Computed values

trigonal BaFeO6I (P312, No. 149) by GGA-PBEsol (remark: not the ground state; without LO-TO splitting) -> highest zone-center phonon 671 cm⁻¹
monoclinic SrSnGeO5 (C2/c, No. 15), Pb substitutional on Sn (PbSn), 1 out of 4 by GGA-PBEsol -> substitution energy 2.67 eV
USbAsO6 (Cm), sheet, 1 layer by r2SCAN+D3(BJ)-ATM -> cleavage energy 0.47 J/m²
tetragonal Fe4PtPd2Ni3 (110) surface (P4mm, No. 99), film thickness 3.7 Å by PET-OMat-S (machine-learned potential) -> surface energy 2.02 J/m²
tetragonal PdCr2Te4 (I41/amd, No. 141) by GGA-PBEsol -> density of states within about 0.4 eV of the Fermi level 0.532 states/eV per atom, spin polarisation near the Fermi level 19.78 %, largest spin moment on one atom 2.859 μB
magnesium aluminate spinel (Fd-3m, No. 227), Cu substitutional on Mg (CuMg), doped with 25% copper by r²SCAN (remark: doubtful: the cells may differ in a second way, such as a distortion that only some of them made, so their differences needn't come from the stated change) -> calculated widest gap near the Fermi level 3.806 eV, calculated gap between filled and empty levels 0.511 eV
monoclinic MnSe2O5 (C2/c, No. 15), neutral Mn vacancy defect (VMn), 32-atom supercell by r²SCAN -> net spin moment of the cell 13 μB, largest spin moment on one atom 4.316 μB
rhombohedral K4BeP2 (11-20) surface (R-3m, No. 166), film thickness 8.3 Å by HSEsol -> calculated band gap 0.81 eV
tetragonal ScTi2Ga4 (I4/mmm, No. 139), neutral antisite Ga on the Sc sublattice (GaSc), 28-atom supercell by r²SCAN -> mean outward shift of the defect site's first shell of neighbours 0.043 Å, largest shift of a host atom 0.163 Å
monoclinic ordered W0.25Mo0.75Se2 (Cm, No. 8) by r2SCAN+D3(BJ) -> calculated band gap 1.00 eV
tetragonal Fe5Pt3PdNi (110) surface (P4mm, No. 99), film thickness 5.6 Å by GGA-PBEsol -> work function 4.99 eV
monoclinic YPt3P (Pm, No. 6), neutral Pt vacancy defect (VPt) (9-fold site), 30-atom supercell by HSE -> density of states within about 0.4 eV of the Fermi level 0.392 states/eV per atom
PtS (P42/m), Ge substituting for S, 1 in 16 by r²SCAN -> substitution energy 1.80 eV
triclinic TaMo3 (P-1, No. 2), W substitutional on Mo (WMo) (site 3 of 4), 1 out of 24 by GGA-PBEsol -> substitution energy 0.09 eV
RuIrCu, (101)-cut slab, about 10 Å thick, with silver in place of the outermost copper by HISS -> density of states within about 0.2 eV of the Fermi level 0.633 states/eV per atom
orthorhombic NbPdSi (Pnma, No. 62) by r2SCAN+D3(BJ)-ATM -> volume 14.9 Å³ per atom
orthorhombic ordered Mg0.25Zn0.75O (Pmc21, No. 26), N substitutional on O (NO) (site 1 of 4), doped with 6.25% nitrogen by HSE (remark: doubtful) -> calculated widest gap near the Fermi level 1.875 eV; vs experiment: Mg0.25Zn0.75O (alloy, P63mc): band gap = 3.83 eV (film, optical absorption)
TaNO (C2/m), Re substituting for Ta (next to 3 N and 3 O), 1 in 12 by HSE -> calculated widest gap near the Fermi level 1.866 eV, calculated gap between filled and empty levels 1.301 eV; vs experiment: undoped TaNO (C2/m): optical gap = 2.15 eV (roughly, at an unstated temperature)
SrScHfPt2, (100)-cut slab, about 9 Å thick, with nickel in place of the outermost platinum by r²SCAN (remark: doubtful) -> work function 3.15 eV
trigonal ordered Ta0.2Nb1.8C (P3m1, No. 156), Si substitutional on C (SiC) (site 5 of 5), doped with 20% silicon by HISS -> density of states within about 0.4 eV of the Fermi level 0.302 states/eV per atom
chalcopyrite CuInSe2 (I-42d), S substituting for Se, 1 in 16 by GGA-PBEsol -> substitution energy -0.20 eV
D019 WIr3, Ti substitutional on Ir (TiIr), 1 out of 18 by r²SCAN -> lattice constant a 5.510 Å, lattice constant c 4.410 Å, mean distance from the doped site to its 12 nearest neighbours 2.737 Å, change in volume per atom 0.406 %
monoclinic MnFeSi2 (100) surface (P21, No. 4), film thickness 4.4 Å by GGA-PBEsol -> density of states within about 0.2 eV of the Fermi level 0.914 states/eV per atom, spin polarisation near the Fermi level -42.26 %, largest spin moment on one atom 2.607 μB
tetragonal Sr2Cu4AlGe3 (P-4m2, No. 115), neutral Cu vacancy defect (VCu) (site 2 of 3), 30-atom supercell by r2SCAN+SOC -> density of states within about 0.4 eV of the Fermi level 0.422 states/eV per atom